First-principles data

Within DFT-PBE, FeCoB2(010) surface (Amm2) (5.7 Å thick film) is found to have an average DOS within approximately ±0.2 eV of the Fermi level of 0.865 states/eV per atom, a DOS spin polarization near EF of -48.53 % and a maximum local spin moment of 2.083 Bohr magnetons.
The (001) surface of rock-salt YSb (Fm-3m) (9.2 Å film) was studied in DFT-PBEsol, where its surface energy equals 0.6 J m⁻².
α-quartz SiO2(0001) surface (5.5 Å thick film) was studied in DFT-PBEsol (remark: doubtful: it includes the strain energy of another functional's geometry), where its surface energy equals 2.3 J m⁻². As measured, SiO2 (quartz, P3121) has a mean surface energy of 0.78 J/m² (powder).
A free-standing 2D crystal of HfZrSSe3 (Pm) (2-layer-thick film) was studied in DFT (LDA) (remark: doubtful), where its electron affinity (EA) equals 5.5 eV.
NbRu2Ti(110) surface (Fm-3m) (6.6 Å thick film) was studied in DFT (r2SCAN) (remark: doubtful: it includes the strain energy of another functional's geometry), where its surface energy equals 2.3 J m⁻².
Within HSE06@PBE, Ge(Si) in orthorhombic ZnSiN2 (1 in every 8 substituted) is found to have a computed widest DOS gap near the Fermi level EF of 4.493 eV and a computed energy of the lowest unoccupied state relative to the highest occupied state of 4.493 eV.
The (100) surface of NaScZn4N4 (P2/m) (17.3 Å film) was studied in PBE0, where its electron affinity (EA) equals 1.8 eV.
Within DFT-PBEsol, Au(Tl) in Zr3Tl (Pm-3n) (1 in every 8 substituted) is found to have an average DOS within approximately ±0.4 eV of the Fermi level of 0.896 states/eV per atom.
TiVSi4(010) surface (Amm2) (6.9 Å thick film) was studied in DFT (r2SCAN), where its average DOS within approximately ±0.2 eV of the Fermi level equals 0.449 states/eV per atom.
ScAl2InO6 (R3) was studied in DFT-PBEsol, where its B0 equals 186 GPa.
Within MACE-MPA-0 (machine-learned potential), CoNiTe4(10-10) surface (P-3m1) (10.0 Å thick film) is found to have a surface energy of 0.4 J m⁻².
SnSiGe2 (R3m) was studied in DFT-PBEsol, where its lattice parameter a equals 4.117 angstrom and its unit-cell edge length c equals 40.49 angstrom.
gamma-TeO2(010) surface (10.2 Å thick film) was studied in HSE06@PBE, where its ionisation energy equals 6.7 eV.
GaP was studied in DFT-PBEsol, where its atomic volume equals 20 Å^3/atom. In the lab, it shows a volume of 20.24 Å³/atom (diffraction).
rock-salt PbS(001) surface (14.8 Å thick film) was studied in DFT-PBEsol, where its mean nearest-neighbour distance equals 2.827 angstrom, its slab thickness between the outermost nuclei equals 11.61 angstrom and its shortest nearest-neighbor distance equals 2.787 angstrom.
Sn(Bi) in a sheet of BiSbS3 (1 in every 4 substituted) was studied in DFT (r2SCAN) (remark: doubtful: the moment doesn't fit the electron count, so bands are partly filled on this k-mesh), where its net magnetic moment of the simulation cell (spin only) equals 0.778 Bohr magnetons and its maximum local spin moment equals 0.173 Bohr magnetons.
Within optB88-vdW, GaVC2(10-10) surface (P63mc) (11.4 Å thick film) (remark: doubtful: it includes the strain energy of another functional's geometry) is found to have a surface energy of 1.9 J m⁻².
dhcp Al (P63/mmc) was studied in DFT-PBE, where its atomic volume equals 17 Å^3/atom. As measured, Al (Fm-3m) has a volume of 16.41 Å³/atom (diffraction).
D022 TaAl3 was studied in DFT-PBEsol, where its lattice parameter a equals 3.830 angstrom and its unit-cell edge length c equals 8.504 angstrom. In the lab, it shows a = 5.433 Å (D0_22 type, larger face-centred cell).
Ni was studied in DFT-PBEsol, where its B0 equals 230 GPa. As measured, it has a bulk modulus of 180 GPa (fcc).
CoFe (Cmmm) was studied in DFT-PBE, where its average DOS within approximately ±0.2 eV of the Fermi level equals 0.925 states/eV per atom, its DOS spin polarization near EF equals -66.31 % and its maximum local spin moment equals 2.514 Bohr magnetons. In experiments on CoFe (ordered CsCl type, Pm-3m), the ordered moment is 3.05 μB (for Fe, approximate).
Within DFT-PBEsol, Ag substituting for Cu in Li2CuO2 (C2/m) (1 in 5) is found to have a lattice parameter a of 4.712 angstrom, a cell parameter along the b axis of 9.237 angstrom, a unit-cell edge length c of 2.949 angstrom, an average nearest-neighbor distance at the 4-coordinate dopant site of 2.121 angstrom and a change in average atomic volume of 2.920 %.
Within DFT-PBE, GaBAs2 (Pmn21) is found to have an atomic volume of 18 Å^3/atom.
A free-standing 2D crystal of InSbSeTe2 (R3m) (1 ML) was studied in optB86b-vdW (remark: doubtful), where its electron affinity (EA) equals 5.0 eV.